Calculated properties

Experiment gives ZrO2 (phase not stated) an electron affinity of 2.5 eV. At the PBE level, anatase-type ZrO₂(110) surface in I4₁/amd, No. 141 (5.7 Å film) shows an electron affinity χ of 2.80 eV.

According to HSE06, a (101)-oriented film of LiMgN (about 12 Å thick, with Cu for the outermost Li) has an electron affinity χ of 1.98 eV.

According to PBE, a 2D sheet of MnBi₂Te₄ has an electron affinity χ of 3.21 eV.

When the (100) surface of Ga2O3 (C2/m) is measured, the electron affinity is 4 eV (single crystal, (100) face, photoemission spectroscopy). According to vdW-DF2, β-Ga₂O₃(100) surface (17.9 Å film) has an electron affinity χ of 5.25 eV.